H3MgRb (Pm-3m) / DFT-r2SCAN / cell volume per atom: 13.8 Å³ per atom
Al7CuTh4 (R-3m) / DFT-r2SCAN / cell volume per atom: 21.2 Å³ per atom
AsBiO6Sr (P312) / DFT-r2SCAN / cell volume per atom: 14.2 Å³ per atom
CuAu-ordered CuInTe2 (P-4m2) / r2SCAN+rVV10 / cell volume per atom: 29.9 Å³ per atom; vs lab value: CuInTe2 (I-42d): volume 29.33 Å³/atom (diffraction)
K4ZnBeO4 (I222) / DFT-r2SCAN / cell volume per atom: 15.3 Å³ per atom
FInS2Sr (Pmmn) / r2SCAN+rVV10 / cell volume per atom: 21.8 Å³ per atom
KCu4AsS4 (P21) / DFT-r2SCAN / cell volume per atom: 19.4 Å³ per atom; vs lab value: volume 19.65 Å³/atom (293 K, diffraction)
CoReSiTi (F-43m) / DFT-r2SCAN / cell volume per atom: 12.8 Å³ per atom